At the LDA level, WSiO4 (space group Pnna) shows a ΔH$_f$ of -2.3 eV/atom.

According to PBE, a two-dimensional crystal of CdCaCl$_4$ has a lattice parameter a of 4.009 Å, a b-axis length of 6.906 Å, a ⟨d$_{NN}$⟩ of 2.690 Å, an out-of-plane distance between the outermost atoms of 2.885 Å, a d$_{min}$(Cl–first shell) of 2.670 Å and a longest center-to-vertex distance in the Cl coordination polyhedron of 2.772 Å.

According to PBEsol, anatase-type ZrO2 (space group I41/amd) has an electron effective mass of 0.61 m₀.

At the PBEsol level, monoclinic ordered Ge$_{1.5}$Si$_{1.5}$N$_4$ (space group C2) (at the lattice parameters of Zr$_3$Si$_3$N$_8$) (remark: doubtful) shows a hole effective mass m$_h$* harmonically averaged over directions of 1.385 m₀.

According to rev-vdW-DF2, orthorhombic stannous sulfide (space group Imm2) has a volume per atom of 25 Å³/atom. When SnS (Pnma) is measured, the volume is 24.19 Å³/atom (diffraction).

According to r2SCAN+D3(BJ), WMoSe2Te2 (space group P-6m2) (+0.75% biaxial strain in the (0001) plane) has a hole effective mass m$_h$* harmonically averaged over directions of 0.601 m₀, a strain energy per atom of 1.421 meV/atom and a direction-averaged in-plane stress σ$_{ip}$ (positive for tension) of 1.405 GPa.

At the r2SCAN level, tetragonal ordered Hf$_{0.5}$Ti$_{0.5}$C (space group P4/mmm) shows a ΔH$_f$ of -1.0 eV/atom.

According to r2SCAN, orthorhombic NbMoS$_4$ (space group Cmmm) has a ΔH$_f$ of -0.8 eV/atom.

At the PBE level, orthorhombic Ti$_2$HfSi$_3$ (space group Cmmm) shows a D(E) averaged from about 0.2 eV below to about 0.2 eV above E$_F$ of 0.518 states/eV per atom.

According to PET-OMat-S (machine-learned potential), monoclinic Al$_2$Ga$_3$InN$_6$ (space group Cm) ((010) in-plane biaxial strain of -1.5%) has a volume per atom of 12 Å³/atom.

At the PBEsol level, rhombohedral indium gallium zinc oxide (space group R3m) (-4.5% strain applied along the [0001] axis) shows an average lateral strain of 1.621 %.

According to PBEsol, tetragonal HfTiPb$_2$O$_6$ (space group I4mm) has a min. optical phonon freq. at Γ (imag. as negative) of -34.21 1/cm, a direction-averaged optical dielectric constant of 6.907, a n$_{avg}$ (long-wavelength limit, mean over directions) of 2.628 and a Δn (n$_e$ − n$_o$) of -0.055.